Ca4La2Bi3O2 (I4/mmm, tetragonal) by r2SCAN+rVV10 (remark: metallic, and in good metals electrons carry most of the heat) => bulk over shear modulus 1.58, longitudinal sound speed 4.03 km/s, transverse sound speed 2.36 km/s, mean sound speed 2.61 km/s, Debye temperature 260 K, minimum lattice thermal conductivity 0.54 W/(m K)
LaIr2Sn4 (Pnma, orthorhombic) by r2SCAN => electrons per atom (filled shells, La 5d) 2.4, band centre from the Fermi level (filled shells, La 5d) -3.14 eV, electrons per atom (filled shells, La 4f) 0.2, band centre from the Fermi level (filled shells, La 4f) -1.87 eV, electrons per atom (filled shells, Ir 5d) 8.2, band centre from the Fermi level (filled shells, Ir 5d) -2.88 eV
Ba8NiAu2Zn (P2/m, monoclinic) by r2SCAN => magnetisation 0.006 T, spin polarisation at Fermi level 3 %
CaEr2S4 (Pnma, orthorhombic) by r2SCAN => mean Bader basin volume (Ca) 13.6 Å³, mean Bader basin volume (Er) 14.8 Å³, mean Bader basin volume (S) 29.7 Å³
Be2FeF6 (C2/c, monoclinic) by r2SCAN+U => effective density of valence states at 300 K 1.7e+21 per cm³, distance to the next valence band of its spin 0.00 eV, distance to the valence top of the other spin 1.95 eV
BaCaPt2Ga4 (Amm2) by r2SCAN => quadrupole coupling size (Ca) 3.29 MHz, highest NQR line (Ca) 0.646 MHz
La3Rh3Ga (Cmcm) by r2SCAN => electrons per atom (filled shells, Ga 4s) 1.2, band centre from the Fermi level (filled shells, Ga 4s) -6.87 eV, electrons per atom (filled shells, Ga 4p) 1.9, band centre from the Fermi level (filled shells, Ga 4p) -2.80 eV
CaLaIn2 (P4/mmm, tetragonal) by r2SCAN => volume 30 Å³/atom
CaVF4 (C2/c, monoclinic) by r2SCAN+U => electron density of states mass 0.44 m_e, effective density of conduction states at 300 K 7.2e+18 per cm³, distance to the next conduction band of its spin 0.51 eV, distance to the conduction bottom of the other spin 0.48 eV, hole mass 39 m_e, hole density of states mass 17 m_e
La8CoNiPt2 (P2/m, monoclinic) by r2SCAN => resistivity times mean free path along worst axis 40.7 ×10⁻¹⁶ Ω m², spin polarisation of current -20 %
TiRh2Au (P4/mmm, tetragonal) by r2SCAN => magnetic moment 0.1 μB/atom
Sr3Pd7Pt2 (R-3m, rhombohedral) by r2SCAN => permittivity at 633 nm (ε1) -3.2, permittivity at 633 nm (ε2) 21
Fr2TlCoF6 (Immm, orthorhombic) by HSE06 => calculated least direct gap 2.84 eV, calculated band gap with spin-orbit coupling 2.81 eV
Cu2Au7Al2 (C2/m, monoclinic) by r2SCAN => absorption of a small sphere in water (400 to 700 nm) 25 μm²/μm³, absorption of a small sphere in water (700 to 1350 nm) 2.8 μm²/μm³
C30H22 (P-1, triclinic) by r2SCAN+rVV10 => elastic constant (C11) 14.0 GPa, elastic constant (C12) 10.1 GPa, elastic constant (C13) 6.3 GPa, elastic constant (C22) 15.8 GPa, elastic constant (C23) 8.3 GPa, elastic constant (C33) 22.7 GPa
Ba2Pd3PtIn4 (P-4m2) by r2SCAN => absorption of a small sphere in water (400 to 700 nm) 32 μm²/μm³, absorption of a small sphere in water (700 to 1350 nm) 4.8 μm²/μm³
SmPd2Ga2 (I4/mmm) by r2SCAN => volume 19 Å³/atom [measured: volume = 18.52 Å³/atom (298 K, diffraction)]
CaSc3Zn4 (P4/mmm) by r2SCAN => calculated band gap 0.0 eV
CaBi15Ti12O48 (P1, triclinic) by r2SCAN => net spin moment (with spin-orbit coupling) 1.00 μB per formula unit
Sr2YbSbBr3 (P4/mmm) by r2SCAN+rVV10 => electron effective mass 0.43 m_e
RbTl2UBr8 (P2/m, monoclinic) by r2SCAN+rVV10 => nearest neighbours (U–Br) 2.66 Å, nearest neighbours (Tl–Br) 3.04 Å, nearest neighbours (Rb–Br) 3.47 Å
Y8AsP4S3 (R-3m, rhombohedral) by r2SCAN => nearest neighbours (Y–P) 2.79 Å, nearest neighbours (Y–As) 2.85 Å, nearest neighbours (Y–S) 2.85 Å
ScCoPtGa (F-43m) by r2SCAN => states at Fermi level with spin-orbit coupling 0.26 per eV per atom
Cu5AgP (P4/mmm, tetragonal) by r2SCAN (remark: metallic, and in good metals electrons carry most of the heat) => bulk over shear modulus 4.00, longitudinal sound speed 4.68 km/s, transverse sound speed 2.03 km/s, mean sound speed 2.29 km/s, Debye temperature 289 K, minimum lattice thermal conductivity 0.87 W/(m K)